Computed values

When zinc telluride (F-43m) is calculated with PET-MAD-S 1.6+D3(BJ) (machine-learned potential), the average volume per atom is 28.0 A^3/atom. When it is measured, the volume is 28.08 Å³/atom (diffraction). We ran rev-vdW-DF2 on gallium nitride (P63/mmc) (at 1.5 GPa) and found that its harmonic mean of the directional hole effective masses is 1.587 m_e. Measurements on GaN (zincblende, wurtzite) at ambient pressure find a hole mass of 0.6 m_e (300 K).